Calculated properties

According to RPBE, ordered PtGe₀.₂₅Si₀.₇₅ (space group #6) has a theoretical bandgap of 0.0 eV.
At the PET-MAD-S 1.6 (machine-learned potential) level, Li₂Pt(112̄0) surface (space group #191) (6.3 Å film) shows a surface energy σ of 1.0 J/m².
At the DFT-r2SCAN level, a (1 0 0) slab of SrHfO₃ (strontium hafnate) (space group #62) (8.7 Å film) shows a theoretical minimum direct energy gap of 4.101 eV. As measured, SrHfO3 (Pnma) has a band gap of 6.1 eV (film, spectroscopic ellipsometry).
At the DFT-PBE level, Mn₂AsPO₈ (space group #38) shows a volume per atom of 12 A^3/atom.
At the DFT-PBEsol level, the (11-20) surface of InGaNAs (space group P3m1) (7.2 Å film) shows a mean nearest-neighbour (NN) spacing of 2.145 Å, a film thickness measured between the outermost atomic centers of 6.855 Å and a minimum atomic pair distance r_min of 1.901 Å.
At the HSE06@PBE level, CaC2-type barium peroxide(0 0 1) surface (6.9 Å film) shows a theoretical minimum direct energy gap of 4.187 eV.
At the DFT-r2SCAN level, the (001) surface of B20 NiSi (space group P213) (11.2 Å film) shows a surface energy σ of 0.9 J/m².
According to DFT-PBE, TaNbCP (space group #187) has a length of lattice vector a of 4.036 Å, a c-axis length of 4.683 Å, a crystal density of 7.963 g/cc, a mean nearest-neighbour (NN) spacing of 2.330 Å, a mean interatomic distance between carbon and its 5 nearest neighbouring atoms of 2.335 Å and a mean interatomic distance between phosphorus and its 5 nearest neighbouring atoms of 2.335 Å.